Computed values

* monoclinic K2NaGaAs2 in C2/c, #15, Hg_{Ga}, 1 out of 4: MACE-MPA-0+D3(BJ) (machine-learned potential) substitution energy 1.11 eV
* orthorhombic W2MoSi6 in C222, #21, H_{i}⁰, 36-atom simulation cell, with respect to the elemental phases: DFT-PBEsol (remark: doubtful: it includes the strain energy of another functional's geometry) formation energy 1.88 eV
* PdCoO2 delafossite, (10-10)-oriented surface, 6.6 Å thick film: DFT-PBEsol work function 5.11 eV [experiment: PdCoO2 (R-3m): work function = 7.8 eV (single crystal, (0001) face, scanning tunnelling microscopy)]
* orthorhombic PtPdSi2 in Pmn21, #31: PET-OMAD-S (machine-learned potential) lowest optical phonon at the zone centre (negative if imaginary) 58.52 cm⁻¹
* trigonal aluminium antimonide (AlSb) in P3m1, #156: HSEsol computed widest gap near the Fermi level 1.692 eV, computed gap between filled and empty levels 1.692 eV [experiment: AlSb (F-43m): band gap = 1.58 eV (indirect)]
* trigonal TaMoN2 in P-3m1, #164, (10-10)-oriented surface, 9.9 Å thick film: DFT-PBE density of states within about 0.2 eV of the Fermi level 0.404 states/eV per atom
* trigonal Ta2W2CN3 in P3m1, #156, Se_{N} (next to 6 W), 1 out of 12: DFT-r2SCAN density of states within about 0.4 eV of the Fermi level 0.262 states/eV per atom
* VCo2Sn in Fm-3m, (110) surface, 4.3 Å film: RPBE (remark: doubtful) work function 4.38 eV